First-principles data

Formula	Symmetry	Method	Result	lab value
MgCrVO4	P4122	r2SCAN+U	formation energy from the elements -2.7 eV atom⁻¹	-
AgF2	I41/a	r²SCAN	V/N 21 Å3/atom	AgF2 (Pbca): volume 13.59 Å³/atom (diffraction)